cubic ruthenium diselenide by DFT-PBEsol -> unit-cell parameter a 5.919 Å, theoretical density 8.296 g/cc, ⟨dNN⟩ 2.461 Å [experiment: a = 5.933 Å (pyrite), density = 8.25 g/cm³ (pyrite)]
AlBP2 (space group R3m) by GLLB-SC -> calculated band gap 1.0 eV
L12 scandium trialuminide by DFT-PBEsol (remark: doubtful) -> Fermi velocity averaged over the Fermi surface 7.205 10⁵ m/s
ordered Mg0.5Zn0.5O (space group P-6m2), (0001) in-plane biaxial strain of +2% by PET-MAD-S 1.6 (machine-learned potential) -> E_strain 6.434 meV atom⁻¹, direction-averaged in-plane stress σip (positive for tension) 4.367 GPa
VFeBi (space group F-43m) by rSCAN -> atomic volume 17 Å³ per atom
ordered BeSe0.5S0.5 (space group P-4m2) by GW (G0W0 from PBE) -> calculated band gap 3.7 eV
zinc-blende ZnS (space group F-43m), +2.25% shear strain between [001] and [110] by DFT-PBEsol -> Hill shear modulus 34.53 GPa, polycrystalline Young's modulus (Hill) 90.53 GPa, E_strain 1.471 meV atom⁻¹, shear stress τ 1.088 GPa, Poisson's ratio (Hill) 0.311 [experiment: unstrained ZnS (sphalerite, F-43m): shear modulus = 31.5 GPa (298 K, isotropic average), Poisson's ratio = 0.31; unstrained ZnS (zinc blende, F-43m): Young's modulus = 74.5 GPa]
face-centered cubic platinum, (001) in-plane biaxial strain of -1.2% by DFT-PBEsol -> ρ0λ within the basal plane 3.410 10⁻¹⁶ Ω m², ρλ along the c-axis 3.529 10⁻¹⁶ Ω m², E_strain 3.925 meV atom⁻¹, direction-averaged in-plane stress σip (positive for tension) -3.681 GPa
Ruddlesden-Popper distrontium titanate by DFT-PBE -> calculated direct gap Eg,dir 2.208 eV
beta-HgS (space group F-43m) by DFT-PBEsol -> Hill shear modulus 15.88 GPa, polycrystalline Young's modulus (Hill) 43.79 GPa, C11 71.15 GPa, C12 54.71 GPa, C44 24.63 GPa, Poisson's ratio (Hill) 0.379 [experiment: C11 = 81.3 GPa (cubic), C12 = 62.2 GPa (β, 300 K), C44 = 26.4 GPa (cubic)]
hexagonal cadmium(II) selenide, (0001) in-plane biaxial strain of -1% by DFT-PBEsol -> softest optical mode frequency at q = 0 (negative if unstable) 31.78 cm^-1, average κL at room temperature 6.836 W/m-K, lattice thermal conductivity perpendicular to the c axis at room temperature 6.334 W/m-K, lattice contribution to the c-axis thermal conductivity at room temperature 7.838 W/m-K, orientation-averaged phonon thermal conductivity at room temperature for isotopically pure material 7.021 W/m-K [experiment: unstrained CdSe (P63mc): thermal conductivity = 9 W/(m K) (300 K, approximate); unstrained CdSe (hexagonal, P63mc): thermal conductivity = 6.9 W/(m K) (single crystal, along c); unstrained CdSe (hexagonal, point group 6mm, P63mc): thermal conductivity = 6.2 W/(m K) (single crystal, in the basal plane, 293 K)]
HfSiC2 (space group R3m) by DFT-PBEsol -> unit-cell parameter a 3.288 Å, c lattice constant 16.71 Å, theoretical density 7.339 g/cc, ⟨dNN⟩ 1.965 Å, distance from silicon to the closest atom in its first coordination shell 1.888 Å, distance from Si to its farthest first-shell neighbor 1.983 Å
LiPb2Sn (space group Fm-3m) by rev-vdW-DF2 -> average DOS within approximately ±0.2 eV of the Fermi level 0.632 states/eV per atom, Fermi velocity averaged over the Fermi surface 7.483 10⁵ m/s
B3 beryllium selenide by MACE-MPA-0+D3(BJ) (machine-learned potential) -> atomic volume 17 Å³ per atom
cubic dimagnesium silicide by DFT (r2SCAN) -> atomic volume 21 Å³ per atom [experiment: volume = 21.34 Å³/atom (diffraction)]
zincblende Si0.5Ge0.5 by PET-OMAD-S (machine-learned potential) -> Poisson's ratio (Hill) 0.249, longitudinal wave velocity of the polycrystalline aggregate 5.925 km/s, transverse acoustic velocity vT in polycrystalline form 3.427 km/s, Debye temperature from elastic constants 409.1 K